Calculated properties

When Al5Cu4Pt (space group C2/m, no. 12) is calculated with DFT (PBE), the volume per atom is 14.5 Å3/atom. We ran r2SCAN meta-GGA on Li2O (space group Fm-3m) and found that its volume per atom is 8.0 Å3/atom. Experiment gives Li2O (Fm-3m) a volume of 8.18 Å³/atom (diffraction).